Crystal	Space group	Case	Theory	Remark	Result	experimental value
ScNbO<sub>4</sub>	P-4m2	at a pressure of 12 GPa	GW (G0W0 from PBE)	-	calculated band-gap energy 2.9 eV	ScNbO4 (monoclinic wolframite-type, P2/c) at ambient pressure: band gap = 4.8 eV (powder, UV-vis diffuse reflectance)
AlNbO<sub>4</sub>	P-4m2	-	DFT (LDA)	-	V/N 10 Å3/atom	-
ordered Hf<sub>0.4</sub>Ti<sub>0.6</sub>N	C2/m	ε_[001] = +0.75%, uniaxial	DFT-r2SCAN	-	lattice constant a 10.24 Å; cell length b 3.087 Å; lattice parameter c 7.605 Å; density 9.046 g/cm^3; average nearest-neighbor distance 2.122 Å; d<sub>min</sub>(Hf–first shell) 2.142 Å	-
B2 NiMn	-	ε_[111] = -3%, uniaxial	DFT-PBEsol	-	density of states within about 0.2 eV of the Fermi energy 0.804 states/eV per atom; mean Fermi velocity ⟨v<sub>F</sub>⟩ 3.358 10⁵ m/s; spin polarization near E<sub>F</sub> -58.79 %; maximum local spin moment 3.303 μ_B; energy difference ΔE with respect to the unstrained lattice 11.08 meV per atom; uniaxial stress (+ tensile, − compressive) -10.12 GPa	-
Ta2Nb3CN4	I4/mmm	-	DFT-PBEsol	-	E<sub>form</sub> -1.0 eV/atom	-
Pb3TiZr2O9	Cmmm	-	DFT-r2SCAN	-	V/N 14 Å3/atom	-
ordered ZrS<sub>1.25</sub>Se<sub>0.75</sub>	-	nanosheet	DFT-PBE	-	calculated E<sub>g</sub> (direct) 0.614 eV	-
ScGe<sub>2</sub>NbO<sub>6</sub>	Amm2	-2% (001) biaxial strain	PET-MAD-S 1.6 (machine-learned potential)	-	energy difference ΔE with respect to the unstrained lattice 6.501 meV per atom; mean in-plane normal stress in the tension-positive convention -3.844 GPa	-
GeSi5N8	Pm	+1.6% biaxial strain in the (001) plane, other dimensions held	DFT-PBEsol	-	average nearest-neighbor distance 1.756 Å; d<sub>min</sub>(Si–first shell) 1.731 Å; longest Si bond length in the first coordination shell 1.780 Å	-
CdIn<sub>2</sub>SnSb<sub>4</sub>	Cm	+0.75% (001) biaxial strain	DFT-PBEsol	-	energy difference ΔE with respect to the unstrained lattice 0.757 meV per atom; mean in-plane normal stress in the tension-positive convention 0.487 GPa	-
oldhamite (CaS)	-	+2% [001] uniaxial strain, lateral dimensions fixed	PET-OMAD-S (machine-learned potential)	-	energy difference ΔE with respect to the unstrained lattice 3.455 meV per atom; uniaxial stress (+ tensile, − compressive) 2.380 GPa	-
CsCl-type TlCl	-	-	SCAN	-	calculated E<sub>g</sub> (direct) 2.425 eV	smallest direct gap = 3.41 eV (CsCl structure, 4.2 K, X6+ to X6-)
HfGeS<sub>3</sub>Se	P3m1	-	PET-MAD-S 1.6+D3(BJ) (machine-learned potential)	-	elastic tensor component C<sub>44</sub> 7.89 GPa	-
Pb<sub>2</sub>AlTaO<sub>6</sub>	P4/mmm	-	LAK	doubtful	electron effective mass m* 0.47 m_0	-
LaNi<sub>3</sub>Si<sub>2</sub>	Imma	-	DFT-PBE	-	lattice constant a 6.663 Å; cell length b 9.681 Å; lattice parameter c 5.522 Å	-
MgGeN<sub>2</sub>	P3m1	-	RPBE	-	wavenumber of the lowest-lying optical phonon at the Brillouin zone centre (negative if imaginary) 156.4 cm^-1	-